{"formula": "barium nickelate (BaNiO3)", "sg": "P63mc, no. 186", "case": "+0.8% uniaxial strain along [1-100]", "xc": "PBEsol", "lowest Γ-point phonon frequency excluding acoustic modes (imaginary reported as negative) [cm-1]": 40.95}
{"formula": "LiMg2AlO4", "sg": "I-42m", "xc": "PBEsol", "lowest Γ-point phonon frequency excluding acoustic modes (imaginary reported as negative) [cm-1]": 262.7, "average high-frequency dielectric constant": 2.956, "static refractive index n(0) averaged over directions": 1.719, "Δn (ne − no)": 0.017}
{"formula": "Ga2Te5", "sg": "I4/m", "case": "+2.4% biaxial strain in the (001) plane", "xc": "DD-PBE0", "calculated Eg^dir [eV]": 1.616, "experiment": "Ga2Te5 (I4/m): smallest direct gap 1.36 eV (film, optical absorption corrected for scattering)"}
{"formula": "antiferroelectric sodium cyanide", "xc": "PET-OMAD-S (machine-learned potential)", "atomic volume [Å^3/atom]": 16}